Calculated properties

1. AsTiZr [I4/mmm, #139], (100) surface plane, thickness t = 7.5 Å: r2SCAN mean density of states in a window of roughly ±0.2 eV centred on EF 0.975 states/eV per atom
2. LaScZn4 [F-43m]: PBEsol mean density of states in a window of roughly ±0.4 eV centred on EF 0.705 states/eV per atom
3. Co3Sc2Zr [P-3m1, #164], Ni dopant on a Co site (Ni_Co) (next to 4 Sc and 4 Zr), on 1 of 18 sublattice sites: PBEsol (remark: doubtful) mean density of states in a window of roughly ±0.4 eV centred on EF 0.644 states/eV per atom, net magnetic moment of the simulation cell (spin only) 6.581 μ_B, highest spin magnetic moment among all atomic sites 0.674 μ_B
4. Mo3Zn2N [P4132]: r2SCAN+D3(BJ) formation energy per atom -0.23 eV per atom
5. Al2In4N4PSb [Cm, #8]: PBEsol formation energy per atom -0.18 eV per atom
6. C2GeHf4P [P-6m2, #187]: HSEsol mean density of states in a window of roughly ±0.2 eV centred on EF 0.252 states/eV per atom
7. ScNi5 [P6/mmm]: r2SCAN length of lattice vector a 4.704 Å, unit-cell edge length c 3.917 Å, ρ_calc 7.488 g cm⁻³, average nearest-neighbour interatomic distance 2.423 Å, avg. distance from Ni to its 6 NNs 2.371 Å [experiment: a = 4.69, c = 3.887 Å (diffraction)]
8. NiAgCu3 [R3m], (11-20) surface, 7.8 Å film: r2SCAN+rVV10 mean density of states in a window of roughly ±0.2 eV centred on EF 0.471 states/eV per atom, spin polarization near the Fermi level -28.59 %, highest spin magnetic moment among all atomic sites 0.757 μ_B
9. β-MgMoO4 [C2/m], Pt substituting for Mg (site 1 of 2), 1 in 8: PBEsol net magnetic moment of the simulation cell (spin only) 2 μ_B, highest spin magnetic moment among all atomic sites 1.072 μ_B
10. NbRuTaW [F-43m, #216], (110) surface plane, thickness t = 9.0 Å: PBEsol computed band gap Eg 0.00 eV
11. Rh4PtGa5 [P4/mmm]: MACE-MPA-0 (machine-learned potential) volume 14.2 Å³ per atom
12. AgP2BiSe6 [R-3], sheet, 1 layer: r2SCAN+D3(BJ) average nearest-neighbour interatomic distance 2.325 Å, vertical distance between the top and bottom atoms 3.583 Å, length of lattice vector a 6.662 Å